DFT results

the PuIr₂Si₂ (100) surface (space group P4/nmm, #129) (d_slab = 8.2 Å) was studied in r2SCAN meta-GGA (remark: not the ground state), where its calculated energy gap equals 0.0 eV. Experimentally, bulk GaTaO4 (P2/c) has a band gap of 4.61 eV (powder, diffuse reflectance). Within HSE06 hybrid DFT, the (010) surface of GaTaO4 (space group Pna21) (9.3 Å film) is found to have a calculated energy gap of 4.9 eV. The (110) surface of BaSr3S4 (space group P4/mmm) (9.1 Å film) was studied in r2SCAN meta-GGA, where its calculated energy gap equals 2.8 eV. the K₂HOBr (100) surface (space group P2₁/m, #11) (d_slab = 6.3 Å) was studied in DFT (PBEsol), where its calculated energy gap equals 3.4 eV. Within HSE06 hybrid DFT, Be₂MgZnGe₄N₈ (space group Pm, #6) is found to have a calculated energy gap of 3.1 eV. Within HSE06 hybrid DFT, NaBeP (space group P4/nmm) is found to have a calculated energy gap of 2.2 eV. Within HISS, IrPt3Ni3 (space group R-3) is found to have a calculated energy gap of 0.0 eV. the MgSc₄Al₅ (110) surface (space group P4/mmm, #123) (d_slab = 4.5 Å) was studied in r2SCAN meta-GGA, where its calculated energy gap equals 0.0 eV. Within HSE06 hybrid DFT, the LaPtGe₃ (100) surface (space group I4mm, #107) (d_slab = 6.7 Å) is found to have a calculated energy gap of 0.0 eV. the Cr₃Si₄ (110) surface (space group I4/mmm, #139) (d_slab = 10.7 Å) was studied in HSE06 hybrid DFT, where its calculated energy gap equals 0.0 eV. La2AgAuSi2 (space group C2/m) was studied in HSE06 hybrid DFT, where its calculated energy gap equals 0.0 eV. Cu₂ZnSiO₄ (space group C2/m, #12) was studied in DFT (PBEsol), where its calculated energy gap equals 1.2 eV.